Bi2Ge2O7 (C2/m) (at 12 GPa) was studied in AM05, where its calculated E<sub>g</sub>^dir equals 2.225 eV.
When unstrained Ag3PS4 (Pmn21) is measured, the optical gap is 2.43 eV (at room temperature, by diffuse reflectance). Ag<sub>3</sub>PS<sub>4</sub> (Pmn2<sub>1</sub>, orthorhombic) (+1% biaxial strain in (100), no Poisson relaxation) was studied in evGW0@r²SCAN, where its calculated E<sub>g</sub>^dir equals 2.125 eV.
K<sub>6</sub>O<sub>2</sub>Se (P-31m, trigonal) was studied in mBJ, where its calculated E<sub>g</sub>^dir equals 3.871 eV.
Measurements on MgZnO2 (alloy, P63mc) find a band gap of 4.5 eV (film). Within r2SCAN, MgZnO<sub>2</sub> (P-4m2, tetragonal) (+2% biaxial strain in (001), no Poisson relaxation) is found to have a calculated E<sub>g</sub>^dir of 2.162 eV.
Pb<sub>5</sub>S<sub>2</sub>Se<sub>2</sub>Te (R3m, rhombohedral) (uniaxial strain ∥ [0001]: +2%, transverse dimensions constant) was studied in HLE16, where its calculated E<sub>g</sub>^dir equals 1.629 eV.
Experiment gives TiO2 (anatase, I41/amd) a smallest direct gap of 3.5 eV. Within WC, baddeleyite-type TiO<sub>2</sub> is found to have a calculated E<sub>g</sub>^dir of 2.315 eV.
Al4CN2O (I-42m) (at 9 GPa) was studied in HSE06, where its calculated E<sub>g</sub>^dir equals 3.637 eV.
Within optB88-vdW, HfSnPtSe6 (R3) (at 3 GPa) is found to have a calculated E<sub>g</sub>^dir of 0.901 eV.
In<sub>2</sub>GaAlAs<sub>4</sub> (R3m, rhombohedral) was studied in r²SCAN+D3(BJ)-ATM, where its calculated E<sub>g</sub>^dir equals 0.439 eV.
As measured, ZnTe (F-43m) has a band gap of 2.3 eV (zincblende). Within DD-r²SCANH, zinc-blende ZnTe is found to have a calculated E<sub>g</sub>^dir of 2.496 eV.
Measurements on In0.25Ga0.75As (alloy, F-43m) find a band gap of 1.18 eV (film, strained on GaAs, optical measurement). InGa<sub>3</sub>As<sub>4</sub> (I-42m, tetragonal) (P = 6 GPa) was studied in v2-sregTM, where its calculated E<sub>g</sub>^dir equals 1.041 eV.
WCl6 (R-3) was studied in r²SCAN+D3(BJ), where its calculated E<sub>g</sub>^dir equals 1.950 eV.
Within r²SCAN+D3(BJ), Zr<sub>2</sub>SnSSe<sub>5</sub> (P3m1, trigonal) is found to have a calculated E<sub>g</sub>^dir of 1.277 eV.
Within r²SCANh, K<sub>2</sub>InF<sub>5</sub> (P4/mmm, tetragonal) is found to have a calculated E<sub>g</sub>^dir of 6.604 eV.
LiZn<sub>2</sub>ScSe<sub>4</sub> (I-42m, tetragonal) (P = 0.5 GPa) was studied in vdW-DF3-opt2, where its calculated E<sub>g</sub>^dir equals 2.118 eV.
Within r²SCANh, Mg<sub>4</sub>Sb<sub>2</sub>O (I4/mmm, tetragonal) is found to have a calculated E<sub>g</sub>^dir of 1.739 eV.
Within LDA, chalcopyrite-type CuPN<sub>2</sub> (under biaxial strain of -0.8% in the (110) plane) is found to have a calculated E<sub>g</sub>^dir of 2.121 eV.
Within PBE0, In6WO12 (R-3) (-1.2% uniaxial strain along [0001]) is found to have a calculated E<sub>g</sub>^dir of 4.495 eV.
Within MS2, GaB2N2P (I-4m2) is found to have a calculated E<sub>g</sub>^dir of 1.247 eV.
Within WC, Rb3TeH (Pm-3m) is found to have a calculated E<sub>g</sub>^dir of 2.518 eV.
Cd2BiSbO6 (R-3) was studied in r2SCAN, where its calculated E<sub>g</sub>^dir equals 3.108 eV.
Within mTASK, Ba4SeTe3 (Pmmm) (at 6 GPa) is found to have a calculated E<sub>g</sub>^dir of 2.962 eV.
YSeF (P6<sub>3</sub>mc, hexagonal) (same cell size and shape as BiSeF) was studied in DD-r²SCANH, where its calculated E<sub>g</sub>^dir equals 4.691 eV.
Within HSE06+D3(BJ), Lu<sub>2</sub>S<sub>3</sub> (Pnma, orthorhombic) (same cell size and shape as Sb<sub>2</sub>S<sub>3</sub>) is found to have a calculated E<sub>g</sub>^dir of 2.180 eV.